DFT results

A random alloy of Hf5Ge0.75Sn2.25 (space group P63/mcm) was studied in r²SCAN, where its mean atomic volume equals 21.1 Å^3/atom.
AsSeBr (space group P21/m) was studied in r2SCAN+rVV10, where its mean atomic volume equals 26.6 Å^3/atom.
In the lab, Mo2BaTeO9 (P21) shows a volume of 14.02 Å³/atom (293 K, diffraction). Within r²SCAN, Mo2BaTeO9 (space group P21) is found to have a mean atomic volume of 14.2 Å^3/atom.
Within r2SCAN+rVV10, CsF·2H2O (space group Pmc21) is found to have a mean atomic volume of 13.5 Å^3/atom.
A randomly substituted solid solution of Y0.5Sr0.5Si (space group Cmcm) was studied in r²SCAN, where its mean atomic volume equals 24.4 Å^3/atom.
Within r²SCAN, a randomly substituted solid solution of BaTi0.381Sn0.619O3 (space group Pm-3m) is found to have a mean atomic volume of 13.6 Å^3/atom.
Within r2SCAN+U, a randomly substituted solid solution of Sr2Mo0.25Fe0.75O4 (space group Immm) is found to have a mean atomic volume of 13.8 Å^3/atom.
Within r²SCAN, a randomly substituted solid solution of Ta0.75Hf0.25B2 (space group P6/mmm) is found to have a mean atomic volume of 9.3 Å^3/atom.
Within r2SCAN+U, Ni2FeO4 (nickel iron oxide) (space group Fd-3m) is found to have a mean atomic volume of 10.1 Å^3/atom.
Within r²SCAN, a randomly substituted solid solution of PtCu2.25Fe0.75 (space group Pm-3m) is found to have a mean atomic volume of 12.7 Å^3/atom.
Within r²SCAN, a randomly substituted solid solution of RuSi0.733Hf0.267 (space group Pm-3m) is found to have a mean atomic volume of 13.5 Å^3/atom.
Within r²SCAN, a random alloy of Co21Ga0.5Cr1.5B6 (space group Fm-3m) is found to have a mean atomic volume of 9.7 Å^3/atom.
As measured, Na2Mg2NiH6 (Pnma) has a volume of 11.89 Å³/atom (293 K, diffraction). Within r²SCAN, Na2Mg2NiH6 (space group Pnma) is found to have a mean atomic volume of 11.5 Å^3/atom.
A randomly substituted solid solution of Sn0.5Pt0.5O2 (space group P42/mnm) was studied in r²SCAN (remark: The cell didn't keep the structure that is given, since the atoms of one kind of site moved 0.13 Å together, so its values are those of a distorted form), where its mean atomic volume equals 11.4 Å^3/atom.
Within r²SCAN, La3YO6 (lanthanum yttrium oxide) (space group Ia-3) is found to have a mean atomic volume of 17.5 Å^3/atom.
As measured, Mg3Sb2 (P-3m1) has a volume of 26.18 Å³/atom (diffraction). magnesium antimonide (Mg3Sb2) (space group P-3m1) was studied in r2SCAN+rVV10, where its mean atomic volume equals 25.9 Å^3/atom.